Simulation summary

When the (001) facet of trirutile-type MgTa2O6 (9.2 Å thick layer) is calculated with HSE06@PBE, the calculated electronic band gap is 4.59 eV. Experimentally, bulk MgTa2O6 (P42/mnm) has a band gap of 4.28 eV (absorption edge in optical transmission).
We ran HSE06@PBE on the (001) surface of NaLaO2 in I41/amd (11.4 Å film) and found that its calculated electronic band gap is 3.28 eV.
When a sheet of CdMgCl4 in C2/m (1 ML) is calculated with PBE+D3(BJ), the calculated electronic band gap is 4.23 eV.
When a sheet of Sn2GeSe6 in C2/m (1 ML) is calculated with HSE06+D3(BJ), the calculated electronic band gap is 1.00 eV.
When the (001) facet of OsSe2 in Pa-3 (5.9 Å thick layer) is calculated with DFT (PBEsol), the calculated electronic band gap is 0.23 eV.
When Pb3GeSn2 in Imm2 is calculated with DFT (PBEsol), the calculated electronic band gap is 0.00 eV.
We ran hybrid DFT (HSE06) on the (010) surface of brookite TiO2 in Pbca (4.6 Å film) and found that its calculated electronic band gap is 4.92 eV. Experimentally, bulk TiO2 (brookite, Pbca) has a band gap of 3.3 eV.
When a sheet of Ga2SeS in P-3m1 (4 layers) is calculated with HSE06@PBE, the calculated electronic band gap is 2.23 eV.
We ran HSE06@PBE on the (100) facet of HInO2 in Pmn21 (13.3 Å thick layer) and found that its calculated electronic band gap is 3.06 eV. In the lab, HInO2 (Pmn21) shows an optical gap of 3.7 eV (at an unstated temperature, by diffuse reflectance, on a powder).
We ran revPBE on Mg3SeTe2 in Immm and found that its calculated electronic band gap is 0.56 eV.
We ran HSEsol on Al3InP2Sb2 in Cm and found that its calculated electronic band gap is 1.48 eV.
We ran DFT (PBE) on baddeleyite (ZrO2) and found that its calculated electronic band gap is 3.65 eV. In the lab, it shows a band gap of 5.5 eV.
When the (100) surface of Cs2PdI6 in I4/mmm (4.6 Å film) is calculated with DFT (PBEsol), the calculated electronic band gap is 0.92 eV.
When a sheet of AlGa5Se3S3 is calculated with DFT (PBE), the calculated electronic band gap is 2.13 eV.
When Fe4TeS7 in R3 is calculated with HSEsol, the calculated electronic band gap is 1.52 eV.
When Ge2N2O in Imm2 is calculated with PBE+D3(BJ), the calculated electronic band gap is 2.38 eV.
When the (10-10) facet of layered hexagonal AlN (11.4 Å thick layer) is calculated with PBE0@PBE, the calculated electronic band gap is 3.77 eV. As measured, bulk AlN (phase not stated) has a band gap of 5.9 eV (298 K, listed as indirect).
We ran DFT (PBEsol) on InGa3As3Sb in Cm and found that its calculated electronic band gap is 0.00 eV.
When the (110) surface of zinc-blende AlAs in F-43m (8.0 Å film) is calculated with vdW-DF, the calculated electronic band gap is 1.50 eV. As measured, bulk AlAs (F-43m) has a band gap of 2.16 eV (approximate).
We ran PBE0@PBE on Mo2SSe3 in C2/m and found that its calculated electronic band gap is 1.79 eV.
We ran DFT (PBE) on Mg4AlIn3 in R-3m and found that its calculated electronic band gap is 0.00 eV.
When hexagonal InGaO3 in P63/mmc is calculated with HSE06@PBE, the calculated electronic band gap is 3.18 eV. In the lab, InGaO3 (β-Ga2O3 type, C2/m) shows a band gap of 3.3 eV (approximate).
When a (0001) film of Bi (thickness ~8 Å, In replacing the outermost Bi atoms) is calculated with hybrid DFT (HSE06), the calculated electronic band gap is 0.00 eV.
We ran DFT (r2SCAN) on the (010) facet of TiMoGe2 in P-6m2 (9.1 Å thick layer) and found that its calculated electronic band gap is 0.00 eV.
When Cu3AgSO in R3m is calculated with DFT (r2SCAN), the calculated electronic band gap is 1.37 eV.
We ran PBEsol+D3(BJ) on the (110) facet of Ga2PAs in C2/m (7.6 Å thick layer) and found that its calculated electronic band gap is 0.00 eV. As measured, bulk Ga2PAs (alloy, F-43m) has a band gap of 2.0 eV (300 K).
When GeSiO4 in Cmmm is calculated with DFT (PBE), the calculated electronic band gap is 2.60 eV.
We ran HSEsol on WMoS3Se in Pm and found that its calculated electronic band gap is 1.32 eV.
When the (010) facet of InAl2As3 in Imm2 (6.2 Å thick layer) is calculated with HSEsol, the calculated electronic band gap is 0.75 eV.
We ran DFT (PBE) on a (010) film of PtSi (thickness ~7 Å, Co replacing the outermost Pt atoms) and found that its calculated electronic band gap is 0.00 eV.
We ran DFT-LDA on a sheet of MgSn2GeO4 in Pm (2 monolayers) and found that its calculated electronic band gap is 1.41 eV.
When KNaSbNbO6 in F-43m is calculated with GW (G0W0 from PBE), the calculated electronic band gap is 3.81 eV.